Computed values

| Formula | Symmetry | Case | Method | Result | experimental value |
|---|---|---|---|---|---|
| AuCu3O8 | Amm2 | - | DFT (r2SCAN) | DOS within ~0.4 eV of EF 0.431 states/eV per atom | - |
| TaNbSe3 | P21/m | -3% uniaxial strain along [010] | DFT-PBE | cell volume per atom 20.2 Å³/atom | - |
| Ag1 Al6 Cu1 | P4/mmm | +1.6% (001) biaxial strain | PET-OMAD-S (machine-learned potential) | energy relative to the unstrained structure 2.650 meV/atom; mean biaxial stress (tension positive) 1.645 GPa | - |
| cubic perovskite LaAlO3 | - | under uniaxial strain of -1.5% in the [111] direction | DFT (LDA) | calculated band gap Eg 3.45 eV | unstrained LaAlO3 (R-3c): band gap 5.6 eV (single crystal, optical measurement) |
| Nb3CrN4 | Imm2 | -1% biaxial strain in the (010) plane | DFT-PBEsol | DOS(EF) 0.365 states/eV per atom; energy relative to the unstrained structure 4.622 meV/atom; mean biaxial stress (tension positive) -7.502 GPa | - |
| Ge1 S1 Se1 Sn1 | P4/mmm | - | DFT-PBE | bulk modulus B0 55 GPa | - |
| LaPt5 | P6/mmm | - | PW91 | calculated band gap Eg 0.00 eV | band gap 0 eV (CaCu5 type, a metal, no gap) |
| LaB6 | Pm-3m | on the lattice of SrB6 | DFT-PBEsol | DOS within ~0.2 eV of EF 0.133 states/eV per atom | - |